Simulation summary

Formula	Symmetry	System	Theory	Result	experimental value
Li5Si2B12	Cmcm	spin polarization neglected	r²SCAN	formation energy from the elements -0.21 eV per atom	-
BPH2	P3m1	-	the Bethe-Salpeter equation (on r2SCAN's bands)	lowest singlet exciton binding energy from the Bethe–Salpeter equation 0.322 eV; energy separation from S1 to the first bright excitonic state 0.000 meV; energy of the first non-dark singlet exciton relative to the lowest singlet 0.000 meV; first bright exciton's total oscillator strength 8.43 per nm³; oscillator strength of the first bright exciton along its strongest polarization direction 12.6 per nm³; E(S1) − E(T1) 90.0 meV	-
(1 1 2) Pd2AgCd surface	I4/mmm	-	r²SCAN	workfunction 4.57 eV	-
(3 1 1) Zr3Ag surface	Pm-3m	-	r2SCAN+rVV10	workfunction 3.80 eV	-
(2 1 1) L12 lanthanum tristannide surface	Pm-3m	-	r²SCAN	workfunction 3.63 eV	-
iron ditelluride	Pa-3	temperature: 300, grain: 50	Boltzmann equation in PET-MAD, on a structure that the potential relaxed and DFT didn't	proportion of lattice thermal conductivity due to interband phonon tunnelling at room temperature (Boltzmann transport, machine-learned interatomic potential) 1.55 %; 4-phonon scattering normalised by total scattering for heat-transporting modes at room temperature (phonon Boltzmann equation, MLFF) 2.4 %; phonon mean-free-path at a normalised accumulated thermal conductivity of 0.5 at room temperature (Peierls–Boltzmann equation, ML interatomic potential) 76.1 nm; κ_lat (a axis, 300 K, MLIP-BTE) 11.78 W m-1 K-1; MLIP-BTE κl ∥ b at room temperature 11.78 W m-1 K-1; lattice thermal conductivity κL in the c direction at room temperature from the phonon BTE with a machine learning interatomic potential 11.78 W m-1 K-1	FeTe2 (Pnnm): thermal conductivity = 3.36 W/(m K) (polycrystal, 300 K, measured total)
Ca2Hg11Pb5	P-62m	-	r²SCAN	calculated bandgap energy 0.00 eV	-
(1 1 -1) β-barium orthotitanate surface	-	-	r²SCAN	surface formation energy 0.69 J m-2	-